Ba1 O5 Ti2 (C2)
functional: r2SCAN
formation enthalpy: -3.40 eV per atom

Cu2ScAlSe4 (I-42m)
functional: r2SCAN
unit cell dimension a: 5.760 angstrom
c: 11.02 angstrom
mass per unit volume: 4.679 g/cm3
mean nearest-neighbour distance: 2.430 angstrom
shortest Sc–neighbor distance in the first coordination shell: 2.587 angstrom
maximum first-shell bond length around scandium: 2.587 angstrom

chalcopyrite BeSiN2 (I-42d), under 10 GPa pressure
functional: r2SCAN
volume change: -3.858 %

L21 ScNi2In
functional: HSE06
calculated E_gap: 0.00 eV

La2 Sn2 Te1 (R-3m)
functional: HSEsol+SOC
calculated E_gap: 0.00 eV

La1 Si1 Ti1 (P4/nmm)
functional: LAK
formation enthalpy: -0.58 eV per atom

In1 O4 Ta1 (C2/m), +0.75% uniaxial strain parallel to [010]
functional: PBEsol
calculated minimum direct energy gap: 3.979 eV

Au2Te2S (C2/m)
functional: PBEsol
volume per atom: 25.8 Å3/atom

MgSb2C2 (P-3m1)
functional: PET-OMat-S (machine-learned potential)
lowest zone-centre optic mode frequency (negative when imaginary): 55.39 cm-1

ordered MgScMo0.5W0.5O4 (C2/m)
functional: PBEsol
remark: not the ground state
highest spin magnetic moment among all atomic sites: 0.964 μ_B

Ba3Al2WO9 (P-3m1)
functional: PBEsol
remark: doubtful
conduction-band effective mass: 1.25 m_e

Ga5 N4 Sb1 (R3m)
functional: PBEsol
formation enthalpy: -0.36 eV per atom

Cd1 O3 Zn2 (Cmc21)
functional: HSE06
formation enthalpy: -1.37 eV per atom

In1 N3 W1 (P21/m)
functional: PET-MAD-S 1.6 (machine-learned potential)
volume per atom: 15.2 Å3/atom

C38-type MnAlGe, +1% uniaxial strain parallel to [001]
functional: PBEsol+SOC
net magnetic moment μ: 0.71 μB per atom
experimental value: MnAlGe (P4/nmm): net moment 0.567 μB/atom (extrapolated to 0 K, by magnetisation measurements, on a single crystal)

Au1 Bi3 Co1 (P21/m), biaxially strained by +1% in the (001) plane
functional: r2SCAN
unit cell dimension a: 7.845 angstrom
unit cell dimension b: 4.086 angstrom
c: 7.887 angstrom
mass per unit volume: 11.73 g/cm3
mean nearest-neighbour distance: 2.738 angstrom
shortest Bi–neighbor distance in the first coordination shell: 2.675 angstrom